DFT results

lautite (CuAsS), neutral antisite Cu on the As sublattice (Cu_As), pure-element reservoirs, 24-atom supercell | DFT (LDA) (remark: doubtful: it includes the strain energy of another functional's geometry) | E_f: 0.87 eV
zinc-blende ZnSe [F-43m], (110) surface, 13.9 Å film | DFT (PBE) | ionization energy: 5.63 eV; vs experiment: ionisation energy 6.82 eV ((110) face, photothreshold)
SrBi3, (111)-oriented slab, ~12 Å thick, outermost Bi replaced by Tl | PW91 | E_vac − E_F: 3.18 eV
AgCu4Al5 [Cm], (010) facet, slab thickness = 4.1 Å | DFT (PBEsol) (remark: doubtful) | electronic density of states near the Fermi level (within about 0.2 eV): 0.397 states/eV per atom
CsScW2O8 [P-3m1] | MACE-MPA-0 (machine-learned potential) | V/N: 21.8 Å^3/atom
CeB6 [Pm-3m], (111) surface, 7.1 Å film | DFT (PBEsol) | γ_surf: 1.77 J m⁻²
Fe2PtPd [Pmmm] | SevenNet-l3i5 (machine-learned potential) | compression modulus: 157 GPa
Ti3Pd5 [P4/mmm], (110) facet, slab thickness = 11.7 Å | DFT (r2SCAN) | E_vac − E_F: 4.33 eV
zinc telluride, (110) facet, slab thickness = 6.4 Å | DFT (LDA) | electron affinity (EA): 4.03 eV; vs experiment: ZnTe (cubic, F-43m): electron affinity 3.5 eV
t-zirconia, (100) facet, slab thickness = 3.6 Å | DFT (PBE) | theoretical minimum direct band gap: 3.699 eV; vs experiment: ZrO2 (tetragonal, P42/nmc): smallest direct gap 5.87 eV (film, nanostructure, 5 nm layers in Al2O3 nanolaminate, Al2O3 absorption subtracted, optical transmission and reflection)
Ti2NP [R-3m], (11-20) facet, slab thickness = 6.4 Å | DFT (LDA) | electronic density of states near the Fermi level (within about 0.2 eV): 0.604 states/eV per atom
α-NaFeO2-type potassium bismuth sulfide, (10-10) facet, slab thickness = 7.2 Å | HSE06@PBE | electron affinity (EA): 4.05 eV
TiSiC2 [P6_3mc], (10-10) facet, slab thickness = 8.4 Å | DFT (PBEsol) | average distance from each atom to its closest neighbor: 1.896 angstrom | vertical distance between the film's topmost and bottommost nuclei: 7.688 angstrom | minimum interatomic distance: 1.788 angstrom
BaGa3Sn2 [P-3m1] | DFT (r2SCAN) | density ρ: 6.170 g/cc | average distance from each atom to its closest neighbor: 2.949 angstrom | cell length a: 4.939 angstrom | lattice parameter c: 7.438 angstrom | mean nearest-neighbour (NN) distance of tin for a coordination number of 4: 2.847 angstrom | mean nearest-neighbour (NN) distance of gallium for a coordination number of 4: 2.928 angstrom
magnesium peroxide [R-3m], (11-20) facet, slab thickness = 6.3 Å | HSE06@PBE | theoretical bandgap energy: 4.42 eV; vs experiment: MgO2 (Pa-3): optical gap 4.41 eV (nanostructure, UV-Vis absorption)
titanium orthosilicate [Pmc2_1], (010) facet, slab thickness = 15.3 Å | DFT (r2SCAN) | γ_surf: 1.43 J m⁻²
Sr [Im-3m], (001) surface, 16.3 Å film | DFT (LDA) | E_vac − E_F: 2.65 eV; vs experiment: Sr (fcc, Fm-3m): work function 2.74 eV (photoelectric)
zinc blende silicon carbide, neutral C vacancy defect (Vac_C), periodic cell with 54 atoms | DFT (LDA) | average outward breathing displacement of the defect's nearest neighbours: 0.024 angstrom | largest displacement magnitude among host-lattice atoms: 0.024 angstrom
ordered Zn0.5Cd0.25Hg0.25Se [P-42m] | DFT (PBEsol) | ΔH_f: -0.47 eV/atom
ordered Ge0.5Si0.5O2 [C222_1], neutral O vacancy defect (Vac_O) (site 2 of 2), pure-element reservoirs, 24-atom supercell | DFT (PBE) | E_f: 3.86 eV
CoAl4 [I4/m] | DFT (LDA) (remark: doubtful: it includes the strain energy of another functional's geometry) | ΔH_f: -0.18 eV/atom; vs experiment: CoAl4 (γ): formation enthalpy -161 kJ/mol
CuPt-ordered Ga0.5Al0.5As, (11-20) facet, slab thickness = 14.0 Å | HSE06@PBE | theoretical bandgap energy: 1.40 eV
ordered Sn0.5Si0.5O2 [Cmmm], (010) facet, slab thickness = 6.4 Å | PBE0@PBE | theoretical bandgap energy: 4.31 eV
Co3NiSi8 [I4/mmm], neutral O interstitial (O_i), periodic cell with 24 atoms | DFT (PBE) | electronic density of states near the Fermi level (within about 0.4 eV): 0.209 states/eV per atom
ruthenium | PBE+rVV10L | electronic density of states near the Fermi level (within about 0.2 eV): 0.797 states/eV per atom
2H-vanadium disulfide [P6_3/mmc], freestanding sheet, 1-layer-thick film | DFT (LDA) | electronic density of states near the Fermi level (within about 0.2 eV): 0.918 states/eV per atom | largest on-site spin moment: 0.001 μB
sodium hexafluorophosphate [Fm-3m], (001) facet, slab thickness = 7.8 Å | DFT (PBEsol) | average distance from each atom to its closest neighbor: 1.703 angstrom | vertical distance between the film's topmost and bottommost nuclei: 7.370 angstrom | minimum interatomic distance: 1.591 angstrom
SnF2 [P41212] | DFT (PBE) | cell length a: 5.287 angstrom | lattice parameter c: 8.584 angstrom | density ρ: 4.338 g/cc | average distance from each atom to its closest neighbor: 2.120 angstrom | mean nearest-neighbour (NN) distance of tin for a coordination number of 4: 2.243 angstrom; vs experiment: SnF2 (monoclinic, C2/c): density 4.87 g/cm³ (single crystal)
willemite-II Si3N4 [I-43d], Al substituting for Si, 1 in 12 | PET-OMat-S (machine-learned potential) | substitutional energy: 0.65 eV
ordered Cd0.5Hg0.5Se0.5Te0.5 [P3m1], (11-20) facet, slab thickness = 9.1 Å | DFT (PBE) | average distance from each atom to its closest neighbor: 2.694 angstrom | vertical distance between the film's topmost and bottommost nuclei: 7.575 angstrom | minimum interatomic distance: 2.618 angstrom
ordered Zn0.5Cd0.5Te [P-4m2], Bi on the Cd site (Bi_Cd), dopant: Bi, 25% | mBJ (remark: doubtful: the moment doesn't fit the electron count, so bands are partly filled on this k-mesh) | theoretical maximum bandgap in the neighbourhood of the Fermi energy: 0.871 eV | theoretical HOMO-LUMO gap: 0.000 eV
VMoS2Se2 [P-6m2], neutral Mo vacancy, 24-atom cell | optB88-vdW | electronic density of states near the Fermi level (within about 0.4 eV): 0.615 states/eV per atom | spin polarisation of the electronic states near the Fermi level: 2.93 % | net μ_spin per cell: 4.526 μB | largest on-site spin moment: 0.895 μB